Computed values

ScMnAsO (#129), 90° spiral spin structure | DFT-PBEsol | highest spin magnetic moment among all atomic sites 1.965 μ_B
lanthanum iridium oxide La6IrO12 (#148), (0001) in-plane biaxial strain of +3% | DFT (LDA) | highest spin magnetic moment among all atomic sites 1.129 μ_B | elastic strain energy 19.16 meV/atom | mean in-plane stress σ_∥ (positive = tensile) 6.464 GPa
rubidium cerium sulfide RbCeS2 (#166) | B3PW91 | highest spin magnetic moment among all atomic sites 0.982 μ_B
BaCaRuAlO6 (#216) | SCAN (remark: not the ground state) | highest spin magnetic moment among all atomic sites 1.909 μ_B
Mg4HfZrFe2Rh8 (#139) | DFT-PBEsol | highest spin magnetic moment among all atomic sites 3.150 μ_B
strontium scandium ruthenium oxide Sr2ScRuO6 (#12) | MGGAC | highest spin magnetic moment among all atomic sites 2.171 μ_B [expt.: Sr2ScRuO6 (P21/c): ordered moment = 1.97 μB (for Ru, 3 K, neutron powder diffraction)]
cadmium europium antimonide Cd2EuSb2 (#164) | DFT-HSE06 | highest spin magnetic moment among all atomic sites 6.727 μ_B
zinc manganese fluoride ZnMnF6 (#149) | WC | highest spin magnetic moment among all atomic sites 2.674 μ_B